{"formula": "a-HfO2 slab with 6.7 surface OH per nm²", "case": "Hf(NO3)4 adsorbed, A = 1.19 nm² per cell", "xc": "transition-state theory on rev-vdW-DF2//r2SCAN+rVV10", "remark": "not checked against measurements; a lower, reacted state exists; one patch of a glass that a learned potential made", "activation energy of non-dissociative desorption at 250 °C (Arrhenius) [eV]": 1.93, "log10(k_des/s⁻¹) for molecular desorption at 150 °C": -2.4, "log10(k_des/s⁻¹) for molecular desorption at 250 °C": 2.0, "log10(k_des/s⁻¹) for molecular desorption at 350 °C": 5.0, "log10(k_des/s⁻¹) for molecular desorption at 450 °C": 7.2}
{"formula": "vacancy-compensated Ba-doped Pca2₁ HfO2, Ba on 6.25% of cation sites and vacancies on 3.12% of O sites", "case": "(001) film, +2% biaxial strain, one Hf30Ba2O62 SQS", "xc": "r2SCAN", "remark": "not checked against measurements", "lattice parameter a [Å]": 5.401, "b lattice parameter [Å]": 5.130, "c-axis length [Å]": 5.071}
{"formula": "amorphous InGaZnO4 (cooled at 3 K/ps)", "case": "O atom (bonded to 2 In and 2 Zn; 3.64 Å from the defect) at an O vacancy holding one H (charge +1; as H on metal; the missing O was bonded to 1 Ga and 2 Zn; nearest metals Ga at 1.5 Å, Zn at 2.0 Å, Zn at 2.6 Å, Ga at 2.9 Å and Ga at 2.9 Å)", "xc": "HSE06 on r2SCAN geometries", "remark": "such values missed their lab check; a learned potential made the glass; includes a lasting rearrangement of the glass", "¹⁷O C_Q [MHz]": -2.21}
{"formula": "near-interfacial H_i defect in the SiO2-on-4H-SiC(1-100) structure", "case": "2.9 Å into the 4H-SiC from interface 1, bonded to 1 C + 1 Si at charge +1, bonded to 3 Si at charge -1", "xc": "r2SCAN", "remark": "one site in one model; its depth differs with its charge; the same calculation in HSE06 missed its lab check", "effective correlation energy U (negative for negative-U behavior), charge state 0 [eV]": -0.95}
{"formula": "clean (0001) facet of Ru", "case": "reaction Ru(chd)(CO)3 → C9H7O3Ru* + H* (by C-H scission; Ru(chd)(CO)3 = tricarbonyl(1,3-cyclohexadiene)ruthenium) at a full inhibitor layer of (dimethylamino)trimethylsilane (bound by SiMe3(NMe2) → SiC5H14N* + ½ H2; 1.9 per nm²), A = 1.57 nm² per cell", "xc": "rev-vdW-DF2//r2SCAN+rVV10", "remark": "not checked against measurements; the inhibitors move aside, over an unknown barrier", "reaction energy before product desorption, relative to the separated reactants [eV]": -1.94}
{"formula": "a-SiO2 slab with 4.1 surface OH per nm²", "case": "reaction O-[C3H9Si]* + HfI4 → O-HfI3* + [C3H9Si]I at a full inhibitor layer of (dimethylamino)trimethylsilane (bound by SiMe3(NMe2) + H* → SiC3H9* + C2H7N; 2.8 per nm²), less one molecule per cell,, A = 1.45 nm² per cell", "xc": "ωB97M-V//r2SCAN+rVV10", "remark": "not checked against measurements; an unconfirmed saddle; one patch of a glass that a learned potential made; the slab has a lower form", "TS energy relative to separated reactants [eV]": 1.18, "activation barrier from the adsorbed state [eV]": 2.15}
{"formula": "initially bare TiN(100), after replacing 11.2 N per nm² by 2 O each", "case": "0.71 nm² cell", "xc": "r2SCAN+rVV10", "remark": "a rebuilt layer, which a real surface needn't reach", "mean Bader charge on the unmodified surface, lifted Ti bonded to 5 added O [e]": 1.84, "mean Bader charge of lifted surface Ti bonded to 5 O from the added atoms, after modification [e]": 2.21}
{"formula": "gaseous LiMe", "case": "name: methyllithium", "xc": "ωB97M-V//ωB97X-D3(BJ)", "remark": "not checked against measurements", "vertical ionization potential [eV]": 7.60, "adiabatic ionisation potential (AIP) [eV]": 6.89, "EA (vertical) [eV]": 0.13}
{"formula": "Si-Cl bond scission by HF in the halogen-etched Si model cluster SiH(SiH3)2-Cl in water", "case": "3 additional explicit water molecules, 1 M etchant, associative mechanism", "xc": "ωB97M-V/C-PCM//B3LYP-D4", "remark": "this method missed its lab check; the change with temperature is unreliable", "log10 of the Eyring rate constant per bond (s⁻¹) at 80 °C and 1 M etchant": 6.0}
{"formula": "OH-terminated MgO(111) with a bridging OH density of 13.1 nm⁻²", "case": "C atom (in C5H5Mg; bonded to H, 2 C and Mg; one of 5 alike) of the adsorbed product of the step O-H* + MgCp2 → O-Mg(C5H5)* + CpH, surface coverage 1.09 nm⁻²", "xc": "r2SCAN ΔSCF on r2SCAN+rVV10 geometries", "remark": "not checked against measurements; the product may have lower forms", "C 1s XPS chemical shift vs. C bonded to H, 2 C and Mg in gaseous Cp2Mg [eV]": -2.58, "initial-state part of the C 1s shift (relative to C bonded to H, 2 C and Mg in gaseous MgCp2) [eV]": -1.86, "final-state (screening) part of the C 1s shift (relative to C bonded to H, 2 C and Mg in gaseous MgCp2) [eV]": -0.72}
{"formula": "lone Rh adatom at a step of Mo(110) whose edge runs along a close-packed row", "xc": "r2SCAN+rVV10", "remark": "this method missed its lab check on metal adatoms; the slab's magnetism may be an artefact", "energy change on adsorbing a free atom at the step's foot (negative if bound) [eV]": -6.272}
{"formula": "NiSi", "sg": "Pnma", "case": "MnP-type structure, axes b < a < c", "xc": "r2SCAN", "lattice parameter a [Å]": 5.110, "b lattice parameter [Å]": 3.347, "unit cell dimension c [Å]": 5.561, "measured": "a = 5.178, b = 3.331 Å (orthorhombic Pnma, Pnma setting, powder XRD, on the paper's own axes)"}
{"formula": "[MnCl(H2O)5]²⁺ dissolved in water", "case": "six-coordinate octahedral, quintet spin state", "xc": "B3LYP-D4/C-PCM with no outer waters", "Mn–Cl bond length [Å]": 2.207, "shortest Mn–Ow bond distance [Å]": 2.001, "maximum Mn–O distance to coordinated water [Å]": 2.196}
{"formula": "[PtCl3(OH)]²⁻(aq)", "case": "square-planar geometry, singlet state", "xc": "B3LYP-D4/C-PCM with no outer waters", "harmonic frequency of the highest-energy normal mode [1/cm]": 3757}
{"formula": "electron-induced dipolar dissociation of gaseous ScI2 into I⁻ and ScI⁺", "xc": "B2GP-PLYP-D3(BJ)//ωB97X-D3(BJ)", "remark": "not checked against measurements", "thermochemical onset at 0 K [eV]": 7.21}
{"formula": "theta-Al2O3", "case": "complex of a vacant Al site and a Si atom occupying an Al lattice site (Va_{Al}–Si_{Al}), charge-state-specific ground-state geometry", "xc": "HSE06", "remark": "not checked against measurements", "lowest of the three principal elastic dipole components, charge -2, Fermi level pinned to the VBM (positive = lattice dilation) [eV]": -19.2, "intermediate principal value of the force dipole tensor (elastic dipole, positive for dilation of the crystal) in the -2 charge state, EF at the valence band top [eV]": 0.8, "largest elastic dipole eigenvalue at charge -2, Fermi energy at the valence-band maximum (positive if the lattice expands) [eV]": 6.6}
{"formula": "the gas-phase reaction TiCp2Cl2 + HF → TiCp2FCl + HCl", "xc": "r2SCAN-D4//PBE0-D3(BJ)", "remark": "not checked against measurements; the barrier from the reactants' complex may be much higher", "one-step barrier height in enthalpy at 298 K with respect to the free reactants [kJ/mol]": 39.2}
{"formula": "GaTa4Se8", "sg": "F-43m", "case": "r2SCAN structure", "xc": "r2SCAN with spin–orbit coupling + Boltzmann transport with a constant relaxation time", "remark": "the same calculation in r2SCAN missed its lab check on Hall coefficients for a constant mean free path", "ordinary Hall effect (OHE) coefficient at 295 K (weak field, negative for electrons) [×10⁻¹⁰ m³/C]": -34.1}
{"formula": "CuOCp adsorbed on Cu(111)", "xc": "rev-vdW-DF2", "minimum Cu(ads)-Cu(surf) bond distance [Å]": 2.44, "d_min(O–Cu), adsorbate O to surface Cu [Å]": 1.99, "maximum C–C bond distance in the adsorbate [Å]": 1.45, "intra-adsorbate Cu–C bond length [Å]": 1.97, "intra-adsorbate Cu–O bond length [Å]": 1.85}
{"formula": "antipolar o-Hf0.5Zr0.5O2 (Pbca) with 6.25% Sr cation substitution compensated by 3.12% vacancies on the O sublattice", "case": "fully relaxed, single Hf15Zr15Sr2O62 SQS", "xc": "r2SCAN+rVV10", "effective coordination number of strontium": 6.0, "average length of bonds to Sr [Å]": 2.463, "effective coordination number of hafnium": 6.6, "average length of bonds to Hf [Å]": 2.124, "effective coordination number of zirconium": 6.5, "average length of bonds to Zr [Å]": 2.142}
{"formula": "β-Si3N4", "case": "Ir atom occupying a Si lattice site (Ir_{Si}), spin-polarized, total moment 1 μB at charge state 0 and 2 μB at charge state -1", "xc": "HISS", "remark": "the spin is unsure; such barriers missed their lab check, and real ones can be far lower", "Marcus electron-capture barrier, q = 0 [eV]": 2.30, "ΔEb for h⁺ capture (Marcus), initial charge state -1 [eV]": 1.62}
{"formula": "phosphosilicate glass (PSG) with P:Si = 1:8 (Si32P4O74 model)", "case": "reaction Si-O + H2O → Si-OH + H-O of one molecule with one Si-O bond, avg. over 3 typical bond sites", "xc": "r2SCAN on r2SCAN+rVV10 geometries", "remark": "the same calculation in r2SCAN+rVV10 missed its lab check on reaction energies; the glass is a bond-switching model; at some sites it includes a lasting rearrangement of the glass", "ΔrE relative to the infinitely separated molecule and glass, negative if exoergic [eV]": 0.54}
{"formula": "rutile GeO2", "sg": "P4_2/mnm", "xc": "r2SCAN", "on-site spring constant k_min of germanium in the most compliant direction [eV/Å²]": 23.8, "intermediate principal value of the onsite force-constant tensor Φii of the germanium atom [eV/Å²]": 25.5, "maximum principal value of the onsite force-constant tensor Φii of the germanium atom [eV/Å²]": 39.6}
{"formula": "uncharged aqueous species [NiCl3(H2O)3]", "case": "octahedral, S = 1/2", "xc": "ωB97M-V/SMD//B3LYP-D4 with no outer waters", "remark": "spin-contaminated", "HOMO energy [eV]": -9.781, "lowest unoccupied molecular orbital (LUMO) energy (state may be diffuse) [eV]": -3.431, "continuum solvation energy [kJ/mol]": -102.9, "electric dipole moment (μ) [D]": 8.54}
{"formula": "aqueous cleavage of the Si-O bond of Si(OH)3-OCH3 (a cluster model of deposited SiO2) by acid hydrolysis with H3O⁺", "case": "3 additional explicit water molecules, 1 M etchant, associative mechanism", "xc": "DLPNO-CCSD(T)/CBS//B3LYP-D4 plus ωB97M-V/SMD solvation", "remark": "this method missed its lab check; probably too high, as the hydronium must stay beside the bond", "ΔG‡ at 25 °C (maximum rise in G from the reactants or any prior minimum) [kJ/mol]": 71.4, "log10 of the Eyring rate constant per bond (s⁻¹) at 25 °C and 1 M etchant": 0.3}
{"formula": "O-vacancy defect in an a-In-Zn-O film composition of In:Zn = 1:1 (atomic)", "case": "162-atom model no. 7", "xc": "DD-PBE0", "remark": "a learned potential made the glass; not checked against measurements", "CTL (+2/0) depth from the CBM, most stable site at each charge [eV]": -0.19}
{"formula": "reaction ScCp3* → Sc(cyclo[CCHCHCHCH])Cp2* + H* on Al/Sc-terminated Al3Sc(111)", "xc": "rev-vdW-DF2", "remark": "this method puts whole depositions too far uphill; the surface itself rearranges", "energy change of the surface reaction, each species adsorbed on its own [eV]": -0.98}
{"formula": "amorphous ternary oxide containing indium and zinc in a mole ratio of 1 to 3", "case": "O atom (bonded to 1 In and 3 Zn; 3.80 Å from the defect) at an O vacancy holding two H (charge +2; as one H on metal and a hydroxyl; the missing O was bonded to 1 In and 3 Zn; nearest metals Zn at 2.0 Å, Zn at 2.3 Å, Zn at 2.4 Å, In at 2.4 Å and Zn at 3.2 Å)", "xc": "r2SCAN", "remark": "not checked against measurements; a learned potential made the glass; without the cell's charged background, about 0.2 eV higher per unit of positive charge; with the core hole its sign may differ", "initial-state O 1s core-level binding energy shift relative to the O average in the defect-free film [eV]": -0.09, "change in the atom's initial-state O 1s binding energy on introducing the defect [eV]": 0.00}
{"formula": "formation of [Sn(NO3)(OH)3(H2O)2] from [Sn(OH)4(H2O)2], NO3⁻ and H⁺ in aqueous solution with release of H2O", "case": "ligand, in any protonation state: nitrate", "xc": "ωB97M-V/C-PCM//B3LYP-D4 with no outer waters and a literature proton hydration energy", "remark": "not checked against measurements, and ωB97M-V/SMD's mean absolute error on binding constants is 8.1 log units", "logarithm of the equilibrium constant (log_10 K) at 25 °C": 0.3}
{"formula": "the gas-phase dissociation AlMe(dmae) → AlMe + dmae", "case": "dmae: 2-dimethylaminoethoxo", "xc": "r2SCAN-D4//ωB97X-D3(BJ)", "remark": "not checked against measurements", "dissociation energy at 0 K [eV]": 4.01}
{"formula": "Si-I", "case": "complex of interstitial Ni and a substitutional N impurity (Ni_{i}–N_{Si}), charge-state-specific ground-state geometry", "xc": "r2SCAN", "lowest of the three principal elastic dipole components, charge +1, Fermi level pinned to the VBM (positive = lattice dilation) [eV]": -11.9, "intermediate principal value of the force dipole tensor (elastic dipole, positive for dilation of the crystal) in the +1 charge state, EF at the valence band top [eV]": -11.4, "largest elastic dipole eigenvalue at charge +1, Fermi energy at the valence-band maximum (positive if the lattice expands) [eV]": 0.6}
{"formula": "V_O near the a-Al2O3/a-In3GaZn2O8 interface", "case": "at a depth of 2.6 Å in amorphous In3GaZn2O8 from interface 1", "xc": "HISS", "remark": "one site in one model; the glass itself may hold the carrier; the defect moves or rebonds away from this site; a lower structure may be missing; the same calculation in HSE06 missed its lab check", "(+2/0) charge transition level above the VBM of amorphous In3GaZn2O8 [eV]": 2.68}